r2SCAN+U run on tetragonal Sr2FeOsO6 finished: bulk modulus = 175 GPa
DFT-r2SCAN run on CaAu3BiF2 (P4mm) finished: volume = 18.6 Å³ per atom
r2SCAN-L run on zinc blende copper(I) bromide finished: volume = 22.8 Å³ per atom; vs lab value: volume 23.03 Å³/atom (diffraction)
DFT-r2SCAN run on NiAlGe2 (Cmce) finished: formation energy = -0.13 eV per atom
r2SCAN+U+rVV10 run on Cu3Si4O10(OH)2 (P-1) finished: formation energy = -2.14 eV per atom
DFT-r2SCAN run on Ti2AlN MAX phase, (10-12) face finished: work function = 3.61 eV
DFT-HSE06 run on BaV2F12 (R-3m) finished: calculated band gap = 4.97 eV
DFT-r2SCAN run on Li3CuBeS3 (Cm) finished: shear modulus = 30 GPa, Young's modulus = 76 GPa